Crystal  Space group  Case  Theory  Remark  Result  observed
Na12Cd7In  R-3  -  r2SCAN+rVV10  -  elongation of the Wulff shape 1.27; particle flatness (Wulff model) 1; average surface energy of the equilibrium crystal shape 0.40 J/m2; formation energy E$_{f}$ of 5 nm NPs 0.039 eV per atom; equilibrium morphology sphericity 0.94  -
monoclinic Lu$_{2}$O$_{3}$  -  zinc in an interstitial position  the study of a defect (r2SCAN, against HSE06's band edges)  -  formation energy of the defect with the Fermi level at mid-gap, under growth conditions that favour it 2.46 eV; interstitial E$_{f}$ at E$_{F}$ = E$_{g}$/2 (elemental chemical potential) 2.46 eV  -
Y2Te5  Cmcm  -  r²SCAN  -  magnetic moment per atom 0.0 μB per atom  -
Ga1 Rh3 Sc2  P-3m1  (10-14) face  r²SCAN  -  adsorption energy of the undissociated CH$_{4}$ molecule with the r²SCAN meta-GGA -0.20 eV  -
Ba3 Cl1 In1 Se4  I4/mcm  -  r2SCAN+rVV10  -  shear modulus of elasticity 22 GPa; Young modulus 56 GPa  -
Ni7Si  Fm-3m  (111) surface  r²SCAN  on the Ni side of (111), next to Ni  r²SCAN barrier height ΔE‡ for dissociating adsorbed H$_{2}$O 0.89 eV; ΔE‡_diss from H$_{2}$O(g) (r²SCAN) 0.49 eV; r²SCAN co-adsorption energy of adjacent H$_{2}$O fragments -0.75 eV; r2SCAN transition-state energy for H$_{2}$O dissociation 0.491 eV  -
Cu1 F4 Na2  P2$_{1}$/c  -  r2SCAN+U+rVV10  the magnetic order is undecided  maximum magnetic moment on an individual atom 0.80 μ_B; magnetisation μ$_{0M}$ 0.14 T; FM stabilisation energy against the most favourable competing order 0.0 meV per magnetic atom  -
C3 La2 N6  R-3c  -  r²SCAN  -  density 3.10 g/cm³; signed distance to the hull of all other phases (positive above) 47 meV/atom; cohesive energy of the solid 6.28 eV per atom  -
PuNi3-type NdIr$_{3}$  -  (0001) face  r²SCAN  -  vacuum work function 2.8 eV  -
O8 Se1 Te3  P-1  -  r2SCAN+rVV10  -  mean atomic volume 15 A^3/atom  volume = 14.64 Å³/atom (diffraction)
Hf7 O16 Sr2  R-3  -  r²SCAN  -  ion-clamped dielectric constant (r²SCAN) 4.23  -
Mg4Mn5Te3O18  P-1  (-111) surface  r²SCAN  may be polar  surface energy σ 0.9 J/m2  -
Pt6 Sm1 Ti1  P4/mmm  (001) face  r²SCAN  -  surface energy σ 1.8 J/m2  -
N8 Sc3 Ti5  R-3m  -  r2SCAN+rVV10  -  bulk modulus B 268 GPa  -
Na2 Se3 Sn1  P2$_{1}$/c  -  r2SCAN+rVV10  -  density 4.07 g/cm³; signed distance to the hull of all other phases (positive above) 28 meV/atom; cohesive energy of the solid 3.23 eV per atom  Na2 Se3 Sn1 (monoclinic): density = 3.92 g/cm³ (experimental density)
Ag7 Cr8 Pb1 S32 Zr8  Fmm2  -  r²SCAN  -  shear modulus of elasticity 21 GPa; Young modulus 58 GPa  -
stannite SnHgCu2Te4(001) surface  -  -  the study of adsorption in BEEF-vdW (on RPBE's structures)  -  standard deviation of the hydrogen adsorption energy over the BEEF-vdW ensemble 0.14 eV  -
Ca2Pd2Cd  Immm  (001) surface  r²SCAN  -  adsorption energy of the undissociated N$_{2}$ molecule with the r²SCAN meta-GGA -0.20 eV  -
orthorhombic CaTiO3  Pnma  -  r²SCAN  -  hole polaron level above the VBM 1.34 eV; self-trapping energy of the hole polaron 0.479 eV  -
Au1 Bi2 Zr6  P-62m  (10-10) face  r²SCAN  -  vacuum work function 3.9 eV  -
Au2 Hg1 S1 Sn1 Te3  Cm  (001) face  r²SCAN  on the second side of (001), next to Au  ΔE‡_diss from H$_{2}$(g) (r²SCAN) 0.984 eV; r²SCAN co-adsorption energy of adjacent H$_{2}$ fragments 0.77 eV; r2SCAN transition-state energy for H$_{2}$ dissociation 0.98 eV  -
Cs2 O3 Zr1  Cmcm  -  HSE06  -  theoretical minimum direct band gap 5.40 eV  -
Fe3 Zn1  Fm-3m  -  r²SCAN  -  mean atomic volume 12 A^3/atom  -
TiMoB2  Amm2  -  r²SCAN  -  formation energy from the elements -0.9 eV per atom  -